Computed values

We ran r2SCAN with HSE06 band edges on a missing O atom in Li<sub>6</sub>Ho(BO<sub>3</sub>)<sub>3</sub> (space group P2<sub>1</sub>/c) (reduced coordinates (0.41, 0.55, 0.32), position 4e) and found that its no. of unpaired e⁻ (charge +2) is 0.00, its no. of unpaired e⁻ (charge +1) is 1, its no. of unpaired e⁻ (charge 0) is 0.00, its no. of unpaired e⁻ (charge -1) is 1 and its no. of unpaired e⁻ (charge -2) is 0.00.

We ran DFT-HSE06 on an Ag<sub>3</sub>TaTe<sub>4</sub>(100) slab (space group P-43m) (terminated by half a plane of Ag, with 2 Te beneath, from the bulk band edges) and found that its E<sub>vac</sub> − E<sub>CBM</sub> is 2.76 eV.

We ran r2SCAN+rVV10 with HSE06 band edges on a H interstitial defect in ordered CdSe<sub>0.25</sub>S<sub>0.75</sub> (space group Pmn2<sub>1</sub>) (growth conditions most conducive to defect formation) and found that its formation energy E<sub>f</sub> of the defect with charge +1 for a Fermi level at the top of the valence band is 0.30 eV and its formation energy E<sub>f</sub> of the defect with charge -1 for a Fermi level at the top of the valence band is 3.91 eV.

When a ZnMnAl<sub>4</sub>Se<sub>8</sub>(100) slab (space group P-4) (terminated by 2 Se (out of 3 Se), with MnAl<sub>2</sub> beneath, from the bulk band edges) is calculated with r2SCAN+rVV10, the ionization potential is 6.92 eV.

When an orthorhombic perovskite EuNbO<sub>3</sub>(101) slab (Eu<sub>2</sub>O<sub>2</sub>-terminated, with O beneath and, on the other side, O-terminated, with Nb<sub>2</sub>O<sub>2</sub> beneath) is calculated with DFT-r2SCAN, the averaged surface energy E<sub>surf</sub> is 1.29 J m-2 and the mean tensile surface stress τ (in-plane average) is 0.9 N/m.

When a missing As atom in Mg<sub>2</sub>Sn<sub>2</sub>As<sub>3</sub>P (space group C2) (2a (0, 0.26, 0)) is calculated with r2SCAN+rVV10 with HSE06 band edges, the no. of unpaired e⁻ (charge +1) is 0.00, the no. of unpaired e⁻ (charge 0) is 1 and the no. of unpaired e⁻ (charge -1) is 0.00.

We ran r2SCAN with HSE06 band edges on a Sb-for-Te substitution in MgTeO<sub>4</sub> (space group P2/c) (remark: further charges may be stable) and found that its luminescence band width at 300 K for capture of an electron by the defect with charge 0 is 0.66 eV.

We ran r2SCAN+rVV10 on 1T-ZrSe2 (space group P-3m1) and found that its calculated minimum direct energy gap is 1.34 eV. In the lab, it shows a smallest direct gap of 1.61 eV.